DFT results

PET-OMat-S+D3(BJ) (machine-learned potential) predicts that Ga2TeSe (P-6m2) (remark: without LO-TO splitting) has a highest zone-center phonon of 287 cm⁻¹.
PET-OMAD-S+D3(BJ) (machine-learned potential) gives C14H12N2O4 (P-1) (at 6 GPa) (remark: without LO-TO splitting) a highest zone-center phonon of 3166 cm⁻¹.
HSE06 predicts that B2 plutonium selenide (remark: doubtful; without LO-TO splitting) has a highest zone-center phonon of 109 cm⁻¹.
PET-MAD-S 1.6 (machine-learned potential) predicts that CuCd2AlTe4 (I-42m, No. 121) (remark: without LO-TO splitting) has a highest zone-center phonon of 293 cm⁻¹.
r²SCAN predicts that potassium monouranate (I4/mmm, No. 139) (biaxial ε_∥ = +2%, (100) plane) (remark: without LO-TO splitting) has a highest zone-center phonon of 679 cm⁻¹.
rVV10 gives CuNCO (Cm, No. 8) (remark: without LO-TO splitting) a highest zone-center phonon of 2167 cm⁻¹.
In the lab, MgS (Fm-3m) shows a highest zone-centre phonon of 240 cm⁻¹ (infrared spectroscopy). GGA-PBEsol predicts that rocksalt magnesium monosulfide (remark: without LO-TO splitting) has a highest zone-center phonon of 244 cm⁻¹.
PET-OMat-S (machine-learned potential) gives V3Ir2 (P4/mmm, No. 123) (remark: without LO-TO splitting) a highest zone-center phonon of 347 cm⁻¹.
EAM (force field) gives CoNi5Al (I4mm, No. 107) (remark: doubtful: it relaxed to a cell whose proportions differ from the given one's by over 8%; without LO-TO splitting) a highest zone-center phonon of 304 cm⁻¹.
GGA-PBEsol gives Mg2Hg2S3Se (Cmm2, No. 35) (remark: without LO-TO splitting) a highest zone-center phonon of 343 cm⁻¹.
r2SCAN+D3(BJ) gives CH4N2O (P21212, No. 18) (at 2 GPa) (remark: without LO-TO splitting) a highest zone-center phonon of 3613 cm⁻¹.
PET-OMat-S (machine-learned potential) gives In4Al2N3P3 (P3m1, No. 156) (remark: without LO-TO splitting) a highest zone-center phonon of 704 cm⁻¹.
MACE-MPA-0 (machine-learned potential) gives Fe9Al2Pt (P-3m1, No. 164) (remark: without LO-TO splitting) a highest zone-center phonon of 319 cm⁻¹.
PET-OMAD-S (machine-learned potential) predicts that Sr2Pd2Ag (Immm, No. 71) (remark: without LO-TO splitting) has a highest zone-center phonon of 170 cm⁻¹.
rVV10 predicts that C4H12AuN2O6 (C2/c) (remark: without LO-TO splitting) has a highest zone-center phonon of 3316 cm⁻¹.
SevenNet-l3i5 (machine-learned potential) gives Cu3AuLi6 (C2, No. 5) (remark: without LO-TO splitting) a highest zone-center phonon of 443 cm⁻¹.
EAM (force field) predicts that FeW3 (Fm-3m, No. 225) (remark: without LO-TO splitting) has a highest zone-center phonon of 228 cm⁻¹.
GGA-PBEsol predicts that Y2CrPt3Si4 (P-4m2, No. 115) (remark: without LO-TO splitting) has a highest zone-center phonon of 389 cm⁻¹.
SevenNet-l3i5 (machine-learned potential) gives Y2ScAlO6 (R-3, No. 148) (-1.6% axial strain in the [0001] direction) (remark: without LO-TO splitting) a highest zone-center phonon of 697 cm⁻¹.
PET-MAD-S 1.6 (machine-learned potential) gives MoRh4 (I4/mmm, No. 139) (remark: without LO-TO splitting) a highest zone-center phonon of 228 cm⁻¹.
vdW-DF3-opt1 gives Cs2InH5 (P4/mmm, No. 123) (remark: without LO-TO splitting) a highest zone-center phonon of 1315 cm⁻¹.
r²SCAN gives CsCl3 (R-3m, No. 166) (remark: without LO-TO splitting) a highest zone-center phonon of 268 cm⁻¹.
MACE-MPA-0 (machine-learned potential) predicts that Mn5Ni6Al (Immm) (remark: without LO-TO splitting) has a highest zone-center phonon of 303 cm⁻¹.
MACE-MPA-0 (machine-learned potential) gives MnPt5Sb (P4/mmm, No. 123) (remark: without LO-TO splitting) a highest zone-center phonon of 203 cm⁻¹.